{"compound": "Mg₂CdZnO₄", "space_group": "P4/mmm", "system": "+1.5% equibiaxial strain in (001)", "method": "LDA", "volume [Å³ per atom]": 10.5}
{"compound": "silver indium tungsten oxide", "space_group": "P2/c", "system": "-0.8% equibiaxial strain in (001)", "method": "PBEsol", "volume [Å³ per atom]": 12.3, "observed": "unstrained AgInW2O8 (P2/c): volume 12.95 Å³/atom (diffraction)"}
{"compound": "C7Si", "space_group": "P3m1", "method": "r²SCAN", "volume [Å³ per atom]": 6.8}
{"compound": "Zr₂Ni", "space_group": "I4/mcm", "method": "PET-MAD-S 1.6 (machine-learned potential)", "volume [Å³ per atom]": 18.5, "observed": "volume 18.32 Å³/atom (diffraction)"}